Computed values

Within PBEsol+U, sodium silver copper fluoride (NaAgCuF<sub>4</sub>) [Pc, monoclinic] ([010], [001] shear strain component = +6.75%) (remark: doubtful) is found to have a hole mass (harmonic mean over directions) of 7.418 m_e. β-Ga2O3 [C2/m] was studied in revPBE, where its formation energy equals -1.6 eV per atom. Experimentally, it has a formation enthalpy of -1080 kJ/mol (298 K). Within HSE06@PBE, Na2BiSbO6 [R3] is found to have a calculated band gap of 2.9 eV. Within PBE, RuCoNi [P21/m] (+1% biaxial strain in the (100) plane) is found to have a density of states within about 0.2 eV of the Fermi level of 1.445 states/eV per atom, a spin polarisation near the Fermi level of -16.60 % and a largest spin moment on one atom of 1.134 μB. Within PW91, an ultrathin sheet of ordered NbSe<sub>0.5</sub>Te<sub>1.5</sub> is found to have a work function of 5.1 eV. Within PBE+D3(BJ), ScB<sub>7</sub>N<sub>8</sub> [P-6m2, hexagonal] (constrained to the AlB<sub>7</sub>N<sub>8</sub> lattice) is found to have a density of states within about 0.4 eV of the Fermi level of 0.074 states/eV per atom. Within LDA, titanium tantalum oxide (TiTaO<sub>4</sub>) [Cmmm, orthorhombic] is found to have a density of states within about 0.2 eV of the Fermi level of 0.658 states/eV per atom and a largest spin moment on one atom of 0.001 μB. PdNi<sub>2</sub> intermetallic [C2/c, monoclinic] was studied in PW91, where its calculated band gap equals 0.0 eV. Within PBE, ZnPbSSe [Pmm2, orthorhombic] is found to have a volume of 27 Å³ per atom. Within rev-vdW-DF2, Bi<sub>2</sub>MnSe<sub>2</sub>Te<sub>2</sub> [R3m, rhombohedral] (-1% (0001) biaxial strain) is found to have a largest spin moment on one atom of 4.188 μB, an energy relative to the unstrained cell of 1.434 meV/atom and a mean in-plane stress, positive in tension of -0.773 GPa. MgPbZn2Te4 [P-4m2] was studied in PBE+D3, where its formation energy equals -0.4 eV per atom. Within LDA, gallium scandium indium nitride (Ga<sub>2</sub>ScIn<sub>3</sub>N<sub>6</sub>) [C2, monoclinic] (remark: doubtful: it includes the strain energy of another functional's geometry) is found to have a formation energy of -0.6 eV per atom. An ultrathin sheet of ordered SnS<sub>1.5</sub>Se<sub>0.5</sub> (uniaxially strained by +1.5% along a shortest lattice vector) was studied in PBEsol, where its electron affinity equals 5.3 eV. Within PET-OMat-S+D3(BJ) (machine-learned potential), lead mercury selenide (PbHgSe<sub>2</sub>) [P3m1, trigonal] is found to have a shear modulus (Hill average) of 6.83 GPa, a Young's modulus (Hill average) of 18.90 GPa, an elastic constant C11 of 46.80 GPa, an elastic constant C12 of 30.42 GPa, an elastic constant C13 of 17.39 GPa and an elastic constant C33 of 30.41 GPa. Ti<sub>3</sub>NbSi<sub>2</sub>Ge<sub>2</sub> [Pm, monoclinic] (+1.5% (001) biaxial strain) was studied in PET-MAD-S 1.6 (machine-learned potential), where its volume equals 16 Å³ per atom. potassium cadmium chloride (K<sub>3</sub>Cd<sub>2</sub>Cl<sub>7</sub>) [I4/mmm, tetragonal] was studied in PBE+D3, where its calculated smallest direct gap equals 2.823 eV. Tl<sub>3</sub>AsSe<sub>2</sub>S [Cm, monoclinic] (uniaxial [001] strain of -0.8%) was studied in PBE, where its longest distance from Tl to its first shell of neighbours equals 3.516 Å and its mean transverse strain equals 0.284 %. Within LDA, cobalt nickel silicide (CoNi<sub>3</sub>Si<sub>4</sub>) [R3, rhombohedral] is found to have a density of states within about 0.2 eV of the Fermi level of 0.265 states/eV per atom. YSc2In2N5 [R3m] (+0.8% biaxial strain in the (0001) plane) was studied in LDA, where its volume equals 12 Å³ per atom. ordered Sn<sub>0.75</sub>Ge<sub>0.25</sub>O<sub>2</sub> [R-3, rhombohedral] was studied in PBEsol, where its shear modulus (Hill average) equals 111.2 GPa, its Young's modulus (Hill average) equals 285.6 GPa, its elastic constant C11 equals 386.2 GPa, its elastic constant C12 equals 161.0 GPa and its elastic constant C13 equals 119.5 GPa. Within PBEsol, Ru3PrB2 [P6/mmm] (under biaxial strain of -3% in the (0001) plane, other dimensions fixed) is found to have a density of states within about 0.2 eV of the Fermi level of 1.313 states/eV per atom, a spin polarisation near the Fermi level of 8.51 %, a largest spin moment on one atom of 0.150 μB, an energy relative to the unstrained cell of 82.86 meV/atom and a mean in-plane stress, positive in tension of -20.62 GPa. ordered Sn<sub>0.125</sub>Ge<sub>0.25</sub>Si<sub>0.625</sub> [P3m1, trigonal] ((0001) plane strained biaxially by +1.6%, remaining dimensions unchanged) was studied in rev-vdW-DF2, where its density of states within about 0.2 eV of the Fermi level equals 0.113 states/eV per atom. Within HSEsol, niobium oxide (Nb<sub>2</sub>O<sub>5</sub>) [P2/m, monoclinic] is found to have a calculated smallest direct gap of 3.728 eV. Experimentally, Nb2O5 (orthorhombic, Pbam) has a band gap of 3.5 eV. hcp Ru [P6<sub>3</sub>/mmc, hexagonal] (-1.6% (10-10) biaxial strain) was studied in PW91, where its density of states within about 0.2 eV of the Fermi level equals 0.802 states/eV per atom, its mean Fermi velocity equals 6.801 10⁵ m/s, its energy relative to the unstrained cell equals 14.73 meV/atom and its mean in-plane stress, positive in tension equals -11.39 GPa. Within PBEsol, LaKNBr [R3m, rhombohedral] (+1.6% (11-20) biaxial strain) is found to have a lattice constant a of 3.928 Å, a lattice constant c of 22.91 Å, a density of 4.488 g/cm³, a mean distance to the nearest neighbour of 2.772 Å, a shortest distance from La to its first shell of neighbours of 2.395 Å and a longest distance from La to its first shell of neighbours of 2.422 Å. Within PBE, TiSi2N4 [I-42d] is found to have a density of 3.546 g/cm³, a mean distance to the nearest neighbour of 1.786 Å, a lattice constant a of 6.763 Å, a lattice constant c of 6.554 Å and a mean distance from the Ti site to its 4 nearest neighbours of 1.930 Å. ordered Ti<sub>0.5</sub>Hf<sub>0.5</sub>O<sub>2</sub> [Cmmm, orthorhombic] (-0.8% (001) biaxial strain) was studied in GLLB-SC, where its hole mass (harmonic mean over directions) equals 2.370 m_e. PbSnSi<sub>2</sub>O<sub>8</sub> [Imm2, orthorhombic] was studied in MACE-MPA-0+D3(BJ) (machine-learned potential) (remark: without LO-TO splitting), where its highest zone-center phonon frequency equals 814 cm⁻¹. Within PBE, Cu<sub>2</sub>SrB<sub>2</sub>O<sub>6</sub> [I4/mcm, tetragonal] (remark: not the ground state) is found to have a lattice constant a of 9.127 Å, a lattice constant c of 6.873 Å, a density of 3.856 g/cm³ and a mean distance to the nearest neighbour of 1.602 Å. Experimentally, it has a = 9.001, c = 6.655 Å (diffraction). Experimentally, Cu2SrB2O6 (tetragonal, I-42m) has a density of 4.1 g/cm³. Within GLLB-SC, B<sub>6</sub>N<sub>5</sub>P [R3, rhombohedral] (-1.2% (0001) biaxial strain) is found to have a calculated smallest direct gap of 5.582 eV. yttrium scandium indium nitride (YScInN<sub>3</sub>) [P3m1, trigonal] (uniaxial [0001] strain of -3%, laterally clamped) was studied in GW (G0W0 from PBE), where its calculated band gap equals 2.0 eV. Within PBE, CuAu-ordered GaP<sub>0.5</sub>As<sub>0.5</sub> (+0.5% (001) biaxial strain) (remark: doubtful) is found to have a mean electronic relative permittivity of 13.08.